CuRhO2 (space group P6_3/mmc, No. 194) by r2SCAN -> lowest ω_opt(Γ) (< 0 if imaginary) 42.33 1/cm, mean phonon thermal conductivity κph at a temperature of 300 K 67.69 W/(m K), phonon thermal conductivity κph in the plane normal to c at room temperature 69.05 W/(m K), lattice thermal conductivity in the c direction at room temperature 64.96 W/(m K), lattice thermal conductivity (κxx + κyy + κzz)/3 at room temperature with one isotope per element 69.22 W/(m K)
orthorhombic Cd2SnO4, +0.75% [001] uniaxial strain by PBEsol -> V/N 13 Å^3/atom [experiment: unstrained Cd2SnO4 (Pbam): volume = 12.51 Å³/atom (diffraction)]
TiVNb2N2 (space group Imm2, No. 44) by PET-OMAD-S (machine-learned potential) (remark: without LO-TO splitting) -> highest phonon wavenumber at q = 0 (without LO–TO splitting) 685 1/cm
Na3UO4 (space group I4/mmm) by TASK -> average electron effective mass 2.62 m₀
GaB4P4Sb (space group Imm2) by HSE12s (remark: doubtful) -> calculated direct band gap 0.309 eV
NaSr2AsO (space group P4/mmm) by r2SCAN+rVV10 -> enthalpy of formation -1.8 eV atom⁻¹
Al2In2PAs3 (space group C2/m, No. 12), +1.2% equibiaxial strain in (001) by CHGNet 0.3.0 (machine-learned potential) -> lowest ω_opt(Γ) (< 0 if imaginary) -164.1 1/cm
Al2Se2Te (space group I4_1md, No. 109), -1.5% [100] uniaxial strain by rSCAN -> E_strained − E_unstrained 1.369 meV atom⁻¹, applied uniaxial stress (σ > 0 for tension) -0.900 GPa
Be3Cd2STe4 (space group Cm, No. 8) by r2SCAN -> average electron effective mass 0.28 m₀
BaHfP2 (space group R-3m, No. 166) by RPA@r2SCAN -> enthalpy of formation -1.2 eV atom⁻¹
NbP2 (space group C2/m, No. 12) by r2SCAN -> unit-cell parameter a 8.862 Å, lattice parameter b 3.292 Å, lattice parameter c 7.551 Å, density 5.340 g cm⁻³, average nearest-neighbor distance 2.458 Å, conventional-cell β 119.0 ° [experiment: density = 5.392 g/cm³ (X-ray)]
In2GaAlP4 (space group R3m, No. 160), at the lattice parameters of In2GaAlAs4 by evGW0@PBEsol -> calculated direct band gap 1.193 eV
SbGaO2S (space group P4mm, No. 99) by r2SCAN -> enthalpy of formation -1.3 eV atom⁻¹
AgGaO2 (space group I-42d), -2.4% uniaxial strain along [110] by r2SCAN -> V/N 13 Å^3/atom [experiment: unstrained AgGaO2 (Pna21): volume = 13.59 Å³/atom (293 K, diffraction)]
GaScO3 (space group R3c, No. 161) by SOGGA -> V/N 11 Å^3/atom
Mg2Zn2TeS3 (space group Cm, No. 8) by TPSSh -> calculated direct band gap 2.034 eV